Calculated properties

Formula & Space group & Case & Theory & Result & experiment \\
\hline
NdMg$_{3}$ & No. 166 & no spin & DFT (PBE) & average volume per atom 26.5 Å3/atom & NdMg3 (Fm-3m): volume = 25.23 Å³/atom (diffraction) \\
SmAsTe & No. 62 & - & DFT (r2SCAN) & formation energy from the elements -1.41 eV/atom & - \\
LiYSe$_{2}$ & No. 166 & - & hybrid DFT (HSE06) & calculated smallest valence-to-conduction band separation at the same k-point 3.62 eV & - \\
ScRe & No. 129 & no spin & DFT (r2SCAN) & bulk modulus B 109 GPa & - \\
Mn$_{5}$Co$_{2}$Ga & No. 31 & - & DFT (r2SCAN) & total magnetic moment per atom 0.00 μB/atom & - \\
SrCa$_{2}$Ti$_{3}$N$_{6}$ & No. 12 & - & DFT (r2SCAN) & calculated smallest valence-to-conduction band separation at the same k-point 1.10 eV & - \\
Ni$_{5}$SnSiP$_{3}$ & No. 36 & - & DFT (r2SCAN) & centroid of the occupied nickel d states -2.91 eV & - \\
RbBiCo$_{2}$O$_{6}$ & No. 149 & no spin & r²SCAN+rVV10 & average volume per atom 15.4 Å3/atom & - \\
GeH$_{3}$Br & No. 14 & - & hybrid DFT (HSE06) & calculated smallest valence-to-conduction band separation at the same k-point 5.48 eV & - \\
Cs$_{2}$BiGaF$_{6}$ & No. 12 & - & hybrid DFT (HSE06) & calculated smallest valence-to-conduction band separation at the same k-point 1.30 eV & - \\
KLaGeS$_{4}$ & No. 4 & - & DFT (PBE) & density 3.21 g/cm3; energy relative to competing phases -30 meV atom⁻¹; atomisation energy per atom 4.33 eV/atom & - \\
Cs$_{3}$AgI$_{4}$ & No. 217 & - & r²SCAN+rVV10 & formation energy from the elements -1.38 eV/atom & - \\